Computed values

DFT-HSE06 gives LaTaN3 in No. 55 a computed smallest direct gap of 0.81 eV.
r2SCAN+U predicts that FeGeF8 in No. 12 has a maximum local magnetic moment of 3.17 μ_B, a net magnetization of 0.00 T and an energy gain of the FM state over the most stable alternative spin configuration of -6.9 meV per magnetic atom.
DFT-HSE06 predicts that ThTiGeO6 in No. 8 has a computed band gap E_g of 5.01 eV.
DFT-r2SCAN gives K4IrO4 in C2/m a ΔH_f of -1.40 eV atom⁻¹.
DFT-r2SCAN gives EuIr2GeAs in No. 107 a computed band gap E_g of 0.00 eV.
r2SCAN+U gives CaV2O6 in No. 12 a K_0 of 34 GPa. In the lab, it shows a bulk modulus of 49.1 GPa (powder, high-pressure synchrotron X-ray diffraction).
DFT-r2SCAN predicts that BaSrLuTaO6 in No. 82 has a computed smallest direct gap of 4.18 eV.
DFT-r2SCAN gives Fe5Si2P in No. 63 an atomic volume of 11.2 Å³ per atom.
DFT-HSE06 gives Ba2SnTe3 in Imm2 a computed smallest direct gap of 2.43 eV.
DFT-HSE06 predicts that CsZnAsSe4 in No. 82 has a computed band gap E_g of 2.41 eV.
DFT-HSE06 predicts that K4Hg3O4 in No. 123 has a computed band gap E_g of 2.02 eV.
DFT-PBE gives Cs2CeI6 in No. 225 an atomic volume of 50.8 Å³ per atom.
DFT-PBE predicts that LaSbTe in No. 139 has a ρ of 6.81 g/cm^3, an energy relative to competing phases of 13 meV per atom, an atomisation energy per atom of 4.38 eV atom⁻¹ and a DOS at the Fermi level of 0.24 per eV per atom.
r2SCAN+U predicts that Li5V3O8 in P2/m has an atomic volume of 8.6 Å³ per atom.
DFT-r2SCAN predicts that NiPtAl2 in No. 123 has a ρ of 9.68 g/cm^3, an energy relative to competing phases of 73 meV per atom, an atomisation energy per atom of 5.20 eV atom⁻¹ and a DOS at the Fermi level of 0.40 per eV per atom.
DFT-r2SCAN predicts that W2Mo2B3 in No. 44 has an atomic volume of 11.4 Å³ per atom.